ordered In0.4Ga0.6P [C2] by DFT-HSE06 => calculated largest gap near E_F 2.118 eV, calculated energy gap between occupied and unoccupied states 2.118 eV [observed: In0.4Ga0.6P (alloy, F-43m): optical gap = 1.85 eV (continuous film 3-3.5 nm thick on GaP(111), made by In ion implantation and annealing, optical absorption edge extrapolation)]
RbKFe2Se4 [C2], point defect Pb(Fe) (site 2 of 2), 1/8 substitution by DFT-PBEsol => calculated largest gap near E_F 0.228 eV, calculated energy gap between occupied and unoccupied states 0.228 eV
Gd2O3 [Ia-3], Cd substituting for Gd (site 2 of 2), 1 in 16 by DFT-HSE06 => calculated largest gap near E_F 3.938 eV, total spin moment per cell 104 Bohr magnetons, maximum atom-resolved spin moment 6.935 Bohr magnetons [observed: undoped Gd2O3 (Ia-3): band gap = 5.6 eV]
chalcopyrite ZnSiN2, point defect Cu(Zn), 1/10 substitution by DFT-r2SCAN => calculated largest gap near E_F 2.595 eV, calculated energy gap between occupied and unoccupied states 0.826 eV
Hg2PCl2 [C2/m] by DFT-HSE06 => calculated largest gap near E_F 2.530 eV, calculated energy gap between occupied and unoccupied states 2.530 eV
FeAsO4 [C2], point defect V(Fe)^{0}, 24 atoms/cell by DFT-HSE06 (remark: doubtful) => calculated largest gap near E_F 2.487 eV
KNbO3 [Pm], point defect Rh(Nb), 1/6 substitution by GW (G0W0 from r2SCAN) => calculated largest gap near E_F 1.386 eV, calculated energy gap between occupied and unoccupied states 1.321 eV
wurtzite-stannite Cu2ZnGeS4 [Pmn21], point defect B(Ge), 1/4 substitution by r2SCAN+D3(BJ) => calculated largest gap near E_F 1.201 eV, calculated energy gap between occupied and unoccupied states 0.000 eV [observed: undoped Cu2ZnGeS4 (Pmn21): band gap = 2.02 eV (300 K, polarized absorption)]